Calculated properties

Formula & Space group & System & Theory & Result & experiment \\
\hline
ordered AlP$_{0.2}$As$_{0.2}$Sb$_{0.6}$ & Imm2 & - & SOGGA & theoretical smallest direct gap 0.840 eV & - \\
Ga4AlSb5 & I-4m2 & - & DFT-PBEsol & theoretical smallest direct gap 0.223 eV & Al0.2Ga0.8Sb (alloy, F-43m): band gap 0.94 eV (300 K, cast ingot, p-type 8.6e17 to 2.8e18 cm-3, optical) \\
ordered Ga$_{0.4}$Al$_{0.6}$P$_{0.6}$Sb$_{0.4}$ (100) surface & Imm2 & d$_{slab}$ = 8.1 Å & DFT-HSE06 & theoretical smallest direct gap 1.741 eV & - \\
KCO$_2$H (100) surface & Cmcm & d$_{slab}$ = 8.8 Å & DFT-r2SCAN & theoretical smallest direct gap 4.784 eV & - \\
Li1 S2 Sn1 (10-10) surface & R-3m & d$_{slab}$ = 8.7 Å & DFT-r2SCAN & theoretical smallest direct gap 0.790 eV & - \\
As2 Mg1 O6 (11-20) surface & P-31m & d$_{slab}$ = 9.6 Å & r²SCAN+D3(BJ) & theoretical smallest direct gap 2.874 eV & - \\
ScPbIO6 & P312 & - & DFT-HSE06 & theoretical smallest direct gap 3.324 eV; hole mass (harmonic mean over directions) 0.665 m_e & - \\
Ba2 Mg1 P2 & Cmc2$_1$ & - & DFT-HSE06 & theoretical smallest direct gap 1.808 eV & - \\
lanthanum fluoride selenide (11-20) surface & P6$_3$/mmc & d$_{slab}$ = 4.2 Å & DFT-PBEsol & theoretical smallest direct gap 1.849 eV & bulk LaSeF (P63/mmc): band gap 2.81 eV (powder, diffuse reflectance) \\
Al1 In1 Sr1 Te4 & - & film with its surfaces parallel to the (100) planes, ~12 Å thick, indexed on the ordered crystal's axes, outermost Te replaced by Se & DFT-HSE06 & theoretical smallest direct gap 2.126 eV & - \\
indium(III) arsenide (001) surface & P4$_2$/mnm & d$_{slab}$ = 10.8 Å & mTASK & theoretical smallest direct gap 1.163 eV & bulk InAs (cubic, F-43m): band gap 0.36 eV (300 K) \\
lithium metaplumbate & - & film with its surfaces parallel to the (010) planes, t ≈ 14 Å, outermost Pb atoms replaced with Cr & vdW-DF-cx & theoretical smallest direct gap 1.405 eV & - \\